Calculated properties

DFT-PBEsol run on orthorhombic GeSi3O8 (space group No. 47), -1% uniaxial strain along [001] finished: lattice parameter a = 2.742 Å, lattice parameter b = 5.998 Å, cell parameter along the c axis = 5.972 Å, theoretical density = 4.816 g/cc, average nearest-neighbor distance ⟨dNN⟩ = 1.786 Å, min. Ge–1NN distance = 1.841 Å
rev-vdW-DF2 run on hexagonal GeSb4Te7 (space group P-3m1), +3% biaxial strain in the (0001) plane finished: lattice parameter a = 4.432 Å, cell parameter along the c axis = 22.91 Å, theoretical density = 6.192 g/cc, average nearest-neighbor distance ⟨dNN⟩ = 3.065 Å, min. Sb–1NN distance = 3.054 Å, longest Sb bond length in the first coordination shell = 3.219 Å [experiment: unstrained GeSb4Te7 (trigonal, P-3m1): a = 4.25, c = 23.852 Å, density = 6.503 g/cm³ (calculated from lattice parameters)]
PBE+D3(BJ) run on monoclinic Mo4S3Se2Te3 (space group No. 6), +2% biaxial strain in the (001) plane finished: lattice parameter a = 5.797 Å, lattice parameter b = 3.375 Å, cell parameter along the c axis = 12.95 Å, theoretical density = 6.698 g/cc, average nearest-neighbor distance ⟨dNN⟩ = 2.505 Å, min. S–1NN distance = 2.394 Å
DFT-PBE run on Sc4V3As3 (space group P63mc) finished: lattice parameter a = 8.358 Å, cell parameter along the c axis = 6.106 Å
DFT-PBEsol run on ZrTiO4 (space group I-4m2), +2.4% uniaxial strain along [110] finished: lattice parameter a = 3.904 Å, cell parameter along the c axis = 10.05 Å, theoretical density = 4.404 g/cc, average nearest-neighbor distance ⟨dNN⟩ = 1.978 Å, min. Ti–1NN distance = 1.956 Å, longest Ti bond length in the first coordination shell = 1.984 Å [experiment: unstrained ZrTiO4 (orthorhombic, Pbcn): density = 5.15 g/cm³ (theoretical density from unit cell)]
DFT-PBEsol run on orthorhombic Ni2LaDyC4 (space group No. 38), -1.2% biaxial strain in the (001) plane finished: lattice parameter a = 7.401 Å, lattice parameter b = 4.455 Å, cell parameter along the c axis = 6.029 Å, theoretical density = 7.799 g/cc, average nearest-neighbor distance ⟨dNN⟩ = 1.834 Å, min. Ni–1NN distance = 1.928 Å
DFT-PBEsol run on monoclinic NiPtCoFe (space group No. 6), -0.75% uniaxial strain along [100] finished: lattice parameter a = 6.942 Å, lattice parameter b = 2.620 Å, cell parameter along the c axis = 8.587 Å, theoretical density = 12.85 g/cc, average nearest-neighbor distance ⟨dNN⟩ = 2.480 Å, min. Co–1NN distance = 2.456 Å
DFT-PBEsol run on ilmenite-type SnMgO3 (space group No. 148) finished: lattice parameter a = 5.279 Å, cell parameter along the c axis = 14.10 Å, theoretical density = 5.593 g/cc, average nearest-neighbor distance ⟨dNN⟩ = 2.045 Å [experiment: a = 5.234 Å (rhombohedral)]
PBE+D3(BJ) run on trigonal PSe (space group No. 164), +2.25% uniaxial strain along [11-20] finished: lattice parameter a = 3.592 Å, cell parameter along the c axis = 20.57 Å, theoretical density = 4.702 g/cc, average nearest-neighbor distance ⟨dNN⟩ = 2.498 Å, min. P–1NN distance = 2.342 Å, longest P bond length in the first coordination shell = 2.666 Å
DFT-PBE run on cubic Mn20Mo3C6 (space group No. 225) finished: lattice parameter a = 10.50 Å
rev-vdW-DF2 run on CrTaTe4 (space group P2/m), spins alternating (100) planes finished: lattice parameter a = 6.392 Å, lattice parameter b = 3.746 Å, cell parameter along the c axis = 6.687 Å, theoretical density = 7.709 g/cc, average nearest-neighbor distance ⟨dNN⟩ = 2.723 Å
DFT-r2SCAN run on MoW2S3Se3, 2D form, +3.6% uniaxial strain in its plane, at right angles to a shortest lattice vector finished: lattice parameter a = 3.228 Å, lattice parameter b = 17.48 Å, average nearest-neighbor distance ⟨dNN⟩ = 2.453 Å, thickness between the outermost atoms = 3.363 Å, min. Se–1NN distance = 2.529 Å, longest Se bond length in the first coordination shell = 2.579 Å
DFT-PBE run on SrCd2Sb2 (space group P-3m1) finished: lattice parameter a = 4.793 Å, cell parameter along the c axis = 7.893 Å, theoretical density = 5.880 g/cc, average nearest-neighbor distance ⟨dNN⟩ = 3.015 Å [experiment: a = 4.709, c = 7.822 Å (diffraction)]
DFT (LDA) run on Zr2SnPtSe8, sheet finished: lattice parameter a = 7.405 Å, lattice parameter b = 12.68 Å, average nearest-neighbor distance ⟨dNN⟩ = 2.561 Å, thickness between the outermost atoms = 3.224 Å, min. Pt–1NN distance = 2.503 Å, longest Pt bond length in the first coordination shell = 2.543 Å
DFT-PBEsol run on tetragonal CuLaOSe (space group No. 129), -2.4% biaxial strain in the (001) plane finished: lattice parameter a = 3.920 Å, cell parameter along the c axis = 8.892 Å, theoretical density = 7.228 g/cc, average nearest-neighbor distance ⟨dNN⟩ = 2.405 Å, min. Cu–1NN distance = 2.473 Å, longest Cu bond length in the first coordination shell = 2.473 Å [experiment: unstrained CuLaOSe (P4/nmm): a = 4.067, c = 8.797 Å (diffraction)]
PBE+D3(BJ) run on V2SSe2 (space group P-3m1) finished: lattice parameter a = 3.686 Å, cell parameter along the c axis = 9.638 Å, theoretical density = 4.273 g/cc, average nearest-neighbor distance ⟨dNN⟩ = 2.271 Å, min. V–1NN distance = 2.164 Å, longest V bond length in the first coordination shell = 2.430 Å